DFT results

Nb2O5 (Pbam) was studied in GGA-PBEsol, where its total energy with respect to the Pmm2 structure equals 33.14 meV/atom.

Within PW91, a sheet of Bi2ScSbTe6 (remark: doubtful) is found to have an E_vac − E_VBM of 5.04 eV.

Within optB88-vdW, PtSeTe (P3m1) is found to have a volume per atom of 23.9 Å3/atom.

the sodium manganese oxide Na5MnO4 (Pmn2_1) (spins alternating (001) planes) was studied in GGA-PBE, where its net spin moment equals 0.00 μ_B/atom.

BaSrZrSnO6 (F-43m) (+2% biaxial strain in the (001) plane) was studied in GGA-PBE, where its calculated smallest valence-to-conduction band gap at the same k-point equals 4.424 eV.

Pt4GeSi3 (Cmc2_1) (-1% biaxial strain in the (001) plane) was studied in GGA-PBE, where its density of states N(E) averaged over approximately EF ± 0.4 eV equals 0.257 states/eV per atom, its total energy per atom referenced to zero strain equals 2.502 meV/atom and its direction-averaged in-plane stress σip (positive for tension) equals -2.494 GPa.

Within MACE-MPA-0 (machine-learned potential), the tantalum tungsten nitride Ta3W3N4 (P4mm) (+1% uniaxial strain along [110], other dimensions held) is found to have a total energy per atom referenced to zero strain of 2.107 meV/atom and a σ (uniaxial, tension positive) of 5.637 GPa.

Within PET-OMat-S (machine-learned potential), intermetallic TiMo (C2/m) (+0.75% uniaxial strain along [001]) is found to have a total energy per atom referenced to zero strain of 0.343 meV/atom and a σ (uniaxial, tension positive) of 0.896 GPa.

Within GFN1-xTB (tight binding), the niobium selenide Nb4Se3 (R-3m) (remark: without LO-TO splitting) is found to have a highest optical phonon frequency at Γ of 282 cm^-1.

Sr2YSbO6 (I4/m) was studied in MACE-MPA-0 (machine-learned potential), where its volume per atom equals 14.5 Å3/atom.

Within GGA-PBEsol, intermetallic Au5Ag6In3 (P3m1) (-2.25% biaxial strain in the (0001) plane, other dimensions held) (remark: doubtful) is found to have a total energy per atom referenced to zero strain of 14.66 meV/atom.

Within PET-OMat-S (machine-learned potential), SnSi5C6 (P3m1) is found to have a volume per atom of 11.4 Å3/atom.

NbW3CN3 (P3m1) was studied in PET-MAD-S 1.6 (machine-learned potential), where its volume per atom equals 10.5 Å3/atom.

the hafnium ruthenium nitride Hf3Ru2N5 (Immm) was studied in MS2, where its density of states N(E) averaged over approximately EF ± 0.2 eV equals 0.196 states/eV per atom.

cubic LaAlO3 (Pm-3m) was studied in GGA-PBEsol, where its electron band mass equals 0.56 m_0.

thortveitite-type cadmium pyrovanadate (-1.2% biaxial strain in the (001) plane) was studied in r2SCAN meta-GGA, where its harmonic mean of the directional hole effective masses equals 2.105 m_0, its total energy per atom referenced to zero strain equals 1.275 meV/atom and its direction-averaged in-plane stress σip (positive for tension) equals -1.066 GPa.

A sheet of TaWMoS6 was studied in rev-vdW-DF2, where its calculated bandgap energy equals 0.00 eV.

Within GGA-PBEsol, SrRuO3 (I4/mcm) (-0.75% uniaxial strain along [100]) is found to have a volume per atom of 11.9 Å3/atom. In the lab, unstrained SrRuO3 (Pnma) shows a volume of 12.08 Å³/atom (diffraction).

Within GGA-PBEsol, SnHgSeTe (P4/mmm) is found to have a volume per atom of 26.9 Å3/atom.

Within DFT-LDA, the indium gallium arsenide In3GaAs4 (R3m) is found to have a volume per atom of 26.1 Å3/atom.

SnSe2 (tin diselenide) (Ibam) was studied in PET-OMAD-S+D3(BJ) (machine-learned potential), where its volume per atom equals 28.3 Å3/atom. Measurements on SnSe2 (P-3m1) find a volume of 25.74 Å³/atom (diffraction).

Within HSEsol, the sodium lithium bromide Na4LiBr5 (I4/mmm) (+0.5% uniaxial strain along [001]) is found to have a calculated smallest valence-to-conduction band gap at the same k-point of 5.117 eV.

Pb2ZrSnO6 (Pmm2) (-1.5% uniaxial strain along [100]) was studied in GGA-PBE, where its harmonic mean of the directional hole effective masses equals 0.964 m_0, its total energy per atom referenced to zero strain equals 2.077 meV/atom and its σ (uniaxial, tension positive) equals -2.875 GPa.

the lanthanum rhodium nickel silicide La4Rh6Ni6Si (Im-3m) was studied in GGA-PBE, where its volume per atom equals 16.6 Å3/atom.

Within PBE+U, the europium indium oxide Eu2In2O5 (Pbam) is found to have a largest atomic spin magnetic moment of 6.670 Bohr magnetons.

Within GGA-PBEsol, Ce2AsO2 (I4/mmm) is found to have a net spin moment of 0.20 μ_B/atom.

Within CHGNet 0.3.0 (machine-learned potential), Al2NP (R3m) (+0.75% biaxial strain in the (0001) plane) (remark: doubtful: it relaxed to a cell whose proportions differ from the given one's by over 8%) is found to have a volume per atom of 15.3 Å3/atom.

Within HSE06 hybrid DFT, RbMgF3 (rubidium magnesium fluoride) (Pm-3m) is found to have a calculated bandgap energy of 10.13 eV.

CdSn3S2Se2 (R-3m) (+1% biaxial strain in the (0001) plane, other dimensions held) was studied in DFT-LDA, where its total energy per atom referenced to zero strain equals 1.314 meV/atom and its direction-averaged in-plane stress σip (positive for tension) equals 1.473 GPa.

ScCu2InO4 (P2/m) was studied in SevenNet-0 (machine-learned potential), where its softest optical mode frequency at q = 0 (negative if unstable) equals 35.06 cm^-1.

Within r²SCAN+D4, Ga3AlP2As2 (Cm) is found to have a softest optical mode frequency at q = 0 (negative if unstable) of 69.94 cm^-1, a mean electronic dielectric constant ε∞ of 9.580 and a mean long-wavelength refractive index of 3.095.

An isolated sheet of CoCl2 (cobalt chloride) (+1.5% uniaxial strain along a shortest lattice vector, other dimensions held) was studied in GGA-PBE, where its largest atomic spin magnetic moment equals 2.510 Bohr magnetons.